First-principles data

| crystal | symmetry | case | functional | result | lab value |
|---|---|---|---|---|---|
| monoclinic Cu3TaTeSe2S | Cm | (110)-oriented surface | HSE06, as a correction to r²SCAN+rVV10 | ionisation energy by HSE06 4.83 eV; electron affinity by HSE06 2.71 eV | - |
| monoclinic Ag4HgSi2S7 | Cc | - | r²SCAN | shear modulus 15 GPa; Young's modulus 40 GPa | - |
| hexagonal Pd2Ge | P-62m | (30-32)-oriented surface | RPBE | surface energy 0.96 J/m² | - |
| chalcopyrite CuGaTe2 | I-42d | - | DD-RSH-CAM | calculated band gap by DD-RSH-CAM 1.92 eV | band gap 1.23 eV (chalcopyrite) |
| cubic TiTa4Re11 | Pm-3m | - | r²SCAN | density 18.90 g/cm³; energy above competing phases 139 meV/atom; cohesive energy 7.68 eV/atom; states at Fermi level 0.61 per eV per atom | - |
| xenotime terbium orthophosphate | - | - | r²SCAN | volume 12.1 Å³ per atom | volume 12.18 Å³/atom (diffraction) |
| Li2GaBO4 | I-4 | - | r²SCAN | formation energy -2.36 eV per atom | - |
| tetragonal SrCu9Si4 | I4/mcm | (001)-oriented surface, slab: large | the study of adsorption in BEEF-vdW (on RPBE's structures) | spread of the adsorption energy of H over BEEF-vdW's ensemble 0.11 eV; spread of the adsorption energy of S over BEEF-vdW's ensemble 0.13 eV; spread of the adsorption energy of H less that of S over BEEF-vdW's ensemble 0.21 eV | - |
| alacranite (As8S9) | P2/c | - | r²SCAN+rVV10 | volume 25.2 Å³ per atom | volume 25.21 Å³/atom (diffraction) |
| quartz-type BPO4 | P3121 | - | HSE06 | calculated least direct gap 9.59 eV | - |
| tetragonal Pd8Se | I4/mmm | - | r²SCAN | density 11.32 g/cm³; energy above competing phases 75 meV/atom; cohesive energy 3.95 eV/atom; states at Fermi level 1.32 per eV per atom | - |
| monoclinic SrSc15Ge32 | Cm | - | r²SCAN | volume 18.8 Å³ per atom | - |